DFT results

zinc-blende AlAs; B3LYP; Debye temperature 412 K; vs expt.: Debye temperature = 417 K (cubic, 300 K)
filled skutterudite CaFe4Sb12; HSE06+D3 (remark: perhaps far from converged in the k-mesh); Debye temperature 326 K
alunite (KAl3(SO4)2(OH)6); B3LYP; Debye temperature 617 K
Ba6Ge25 in P4132; HSE06+D3 (remark: perhaps far from converged in the k-mesh); Debye temperature 274 K; vs expt.: Debye temperature = 255 K (clathrate type-IX)
A15 V3Ir; PBE0; Debye temperature 542 K; vs expt.: Debye temperature = 460 K (calorimetric, specific heat)
GdRh2Si2 in I4/mmm; HSEsol; Debye temperature 474 K
Tl2Ba2CaCu2O8 in I4/mmm; r2SCANh; Debye temperature 358 K; vs expt.: Debye temperature = 250 K (calorimetric, low-temperature limit, approximate)
B1 NaI; HSE06+D3; Debye temperature 182 K; vs expt.: Debye temperature = 164 K (rocksalt, calorimetric, low-temperature limit)
rock-salt EuTe in Fm-3m; HSEsol; Debye temperature 194 K; vs expt.: Debye temperature = 134 K (NaCl type, diffraction, from X-ray Debye-Waller factors)
CdSnP2 chalcopyrite; r2SCAN; Debye temperature 288 K; vs expt.: Debye temperature = 264 K (chalcopyrite)
monoclinic GaTe; PBE0; Debye temperature 130 K; vs expt.: Debye temperature = 158 K (monoclinic)
bcc W; r2SCAN0; Debye temperature 419 K; vs expt.: Debye temperature = 400 K (compiled low-temperature limit)
Mg2Si in Fm-3m; B3LYP; Debye temperature 586 K; vs expt.: Debye temperature = 398 K
Mo2BC in Cmcm; HSE06; Debye temperature 754 K; vs expt.: Debye temperature = 529 K (orthorhombic, polycrystal, calorimetric, computed per mole of Mo atoms, not per all atoms)
hcp Cd in P63/mmc; HSE06+D3; Debye temperature 239 K; vs expt.: Debye temperature = 165 K (calorimetric, high-temperature value, T > theta/5)
Gd3Ga5O12 in Ia-3d; HSEsol; Debye temperature 520 K; vs expt.: Debye temperature = 515 K (garnet, from elastic constants)
zinc-blende GaAs; r2SCAN0; Debye temperature 365 K; vs expt.: Debye temperature = 346 K (zincblende, from elastic constants)
rock-salt AgCl in Fm-3m; HSE06+D3; Debye temperature 158 K; vs expt.: Debye temperature = 183 K
half-Heusler ZrCoSb in F-43m; B3LYP; Debye temperature 392 K; vs expt.: Debye temperature = 392 K (polycrystal, from elastic constants, from speeds of sound)
cubic NiO; B3LYP; Debye temperature 614 K; vs expt.: Debye temperature = 578 K (NaCl structure, from elastic constants, from measured elastic constants)
rock-salt HfN; r2SCANh; Debye temperature 512 K; vs expt.: Debye temperature = 291 K (NaCl type, 298 K, diffraction, X-ray Debye-Waller factors)
L12 ZrRh3; PBE0; Debye temperature 472 K; vs expt.: Debye temperature = 436 K (calorimetric)
Ti2AlN in P63/mmc; B3LYP; Debye temperature 737 K; vs expt.: Debye temperature = 761 K (211 MAX phase, calorimetric)
DyCuGe in P63mc; HSE06; Debye temperature 328 K
LuCoC2 in Amm2; PBE0; Debye temperature 496 K; vs expt.: Debye temperature = 444 K (orthorhombic CeNiC2-type, calorimetric, low temperature specific heat)
hcp Lu; PBE0; Debye temperature 216 K; vs expt.: Debye temperature = 159 K (293 K, calorimetric)
Yb2Ni12P7 in P-6; PBE0; Debye temperature 373 K
KI in Fm-3m; HSE06; Debye temperature 130 K; vs expt.: Debye temperature = 132 K (rocksalt, calorimetric, low-temperature limit)
bromellite (BeO); B3LYP; Debye temperature 1292 K; vs expt.: Debye temperature = 1260 K (hexagonal)
double perovskite Ba2NiWO6; HSE06; Debye temperature 438 K
Ni3S2 in R32; HSEsol; Debye temperature 467 K
fluorite CdF2; HSE06+D3; Debye temperature 326 K; vs expt.: Debye temperature = 317 K (CaF2 type, 298 K, diffraction, X-ray Debye-Waller factors)